DFT results

| Formula | Symmetry | Case | Theory | V/N [Å³ per atom] | experimental value |
|---|---|---|---|---|---|
| K2SnGeCl6 | Pm | biaxially strained by -1.5% in the (100) plane | DFT-PBEsol | 28.8 | - |
| Ca3WO6 | R-3 | at 8 GPa | DFT-PBEsol | 13.0 | Ca3WO6 (P21/c) at ambient pressure: volume 12.91 Å³/atom (diffraction) |